DFT results

Q: What does GFN1-xTB (tight binding) give for SnGeSi8 [R3m] (remark: doubtful: the gap is so narrow that the bands may be crossed or inverted)?
A: The calculated band gap is 0.1 eV.

Task: estimate the r²SCAN result for Th2SbN2 [I4/mmm] (-3% (001) biaxial strain, out-of-plane dimension fixed) (remark: without LO-TO splitting).
Answer: highest zone-center phonon frequency 600 cm⁻¹

Q: What does DFT-LDA give for antipolar orthorhombic zirconium(IV) oxide?
A: The volume is 11 Å³ per atom.
Measurements on ZrO2 (P21/c) find a volume of 11.88 Å³/atom (diffraction).

Q: What does PBE+D3(BJ) give for MoW3S6Se2 [Imm2]?
A: The lattice constant a is 3.184 Å, the lattice constant b is 24.67 Å, the lattice constant c is 5.508 Å, the density is 7.657 g/cm³ and the mean distance to the nearest neighbour is 2.426 Å.